Calculated properties

| Formula | Symmetry | Case | observed | Theory | Remark | Result |
|---|---|---|---|---|---|---|
| GeSi9 | I-4 | neutral germanium on the silicon site (site 2 of 3), cell size N_atoms = 40 | - | r²SCANh | doubtful: the k-points may have missed a band edge, or a crossing of bands | computed largest energy gap near the Fermi level 1.285 eV; computed HOMO-LUMO gap 1.285 eV |
| perovskite RbMnF3 | - | chromium incorporated on the manganese sublattice, 1 out of 8 | - | DFT (PBEsol) | - | computed largest energy gap near the Fermi level 0.925 eV; computed HOMO-LUMO gap 0.113 eV |
| YAlO3 | R32 | neutral Y vacancy, 40-atom cell | - | PBE0 | - | computed largest energy gap near the Fermi level 3.710 eV; computed HOMO-LUMO gap 2.586 eV; total spin magnetic moment of the cell 3 μB; largest local spin magnetic moment μ_spin 0.496 μB |
| CdZnO2 | P-4m2 | magnesium incorporated on the zinc sublattice, 1 out of 8 | - | DFT (r2SCAN) | - | computed largest energy gap near the Fermi level 0.509 eV; computed HOMO-LUMO gap 0.509 eV |
| GeSi7 | Pm | bismuth incorporated on the germanium sublattice, 1 out of 4 | - | GFN1-xTB (tight binding) | - | computed largest energy gap near the Fermi level 0.255 eV; computed HOMO-LUMO gap 0.000 eV |
| MoSSe | P-6m2 | - | MoSSe (P3m1): optical gap 1.68 eV (film, 1 layer, photoluminescence) | hybrid DFT (HSE06) | - | computed largest energy gap near the Fermi level 0.974 eV; computed HOMO-LUMO gap 0.974 eV |
| Li8I7Br | Fmmm | close pair | - | HSE06@PBE | - | computed largest energy gap near the Fermi level 5.153 eV; computed HOMO-LUMO gap 5.153 eV |
| B2NP | R3m | carbon incorporated on the phosphorus sublattice, 1 out of 7 | - | DFT (PBE) | - | computed largest energy gap near the Fermi level 0.414 eV; computed HOMO-LUMO gap 0.000 eV |
| pyrite FeS2 | Pa-3 | - | - | PBE+U | - | computed largest energy gap near the Fermi level 1.090 eV; computed HOMO-LUMO gap 1.090 eV |
| TiSnS2Se2 | P3m1 | antimony incorporated on the titanium sublattice, 1 out of 4 | - | DFT (PBE) | - | computed largest energy gap near the Fermi level 0.279 eV; computed HOMO-LUMO gap 0.000 eV |
| Se5S | C2 | - | - | revPBE+D3(BJ) | - | computed largest energy gap near the Fermi level 0.688 eV; computed HOMO-LUMO gap 0.688 eV |
| GaAl5N6 | P31m | arsenic incorporated on the nitrogen sublattice (site 1 of 3), 1 out of 18 | - | DFT (PBE) | - | computed largest energy gap near the Fermi level 2.300 eV; computed HOMO-LUMO gap 2.300 eV |